compound & symmetry & functional & remark & result & measured \\
\hline
NaAcSb2Se & P21/m & r2SCAN+rVV10 & - & magnetic moment per atom 0.00 μB per atom & - \\
ZrIBr & P21/m & hybrid DFT (HSE06) & - & calculated energy gap 0.65 eV & - \\
ZrTiGe & I4/mmm & DFT (r2SCAN) & - & atomic volume 18.3 Å³/atom & - \\
HfTiH3 & Cmmm & DFT (r2SCAN) & the magnetic order is undecided & maximum atomic magnetic moment μ_max 0.19 μB; magnetization 0.00 T; magnitude of the spin polarization at the Fermi level 0.0 %; energy of the lowest non-ferromagnetic order relative to the ferromagnetic state -1 meV per magnetic atom & - \\
Rb2PtSe2 & Immm & r2SCAN+rVV10 & - & atomic volume 28.7 Å³/atom & - \\
skutterudite Sn3Ir2Te3 & - & r2SCAN+rVV10 & - & frequency of the lowest-lying optic mode at the zone centre 51 1/cm; highest Γ-point phonon frequency including LO–TO splitting 236 1/cm & - \\
KSrRhH6 & F-43m & r2SCAN+rVV10 & - & calculated density 3.45 g/cm^3; energy relative to competing phases -36 meV per atom; atomisation energy per atom 3.10 eV/atom & - \\
NaBiTi2O6 & Pmc21 & hybrid DFT (HSE06) & - & calculated energy gap 3.75 eV & Bi0.5Na0.5TiO3 (rhombohedral perovskite, R3c): band gap 3.07 eV (powder, UV-vis absorption) \\
CaCu5-type YCu5 & P6/mmm & r2SCAN, from the optical spectrum & - & ħω_p (Drude) 6.05 eV & - \\
Sc3AsS2 & Immm & DFT (r2SCAN) & - & magnetic moment per atom 0.00 μB per atom & - \\
NSF3 & P63mc & r2SCAN+D4 & - & atomic volume 16.5 Å³/atom & - \\
Pb4B5P5O24 & R3 & DFT (r2SCAN) & without LO-TO splitting & highest Γ-point phonon frequency 1309 1/cm & - \\
SrPdAg4 & P-6m2 & DFT (r2SCAN) & - & formation energy per atom -0.28 eV/atom & - \\
Ca3AlSb3 & Pnma & DFT (r2SCAN) & - & atomic volume 29.7 Å³/atom & - \\
CaSn & P4/mmm & DFT (PBEsol) & - & elastic shear modulus 28 GPa; modulus of elasticity 70 GPa & - \\
Li2Pt2ZnGe2 & Pmm2 & DFT (PBEsol) & - & formation energy per atom -0.53 eV/atom & - \\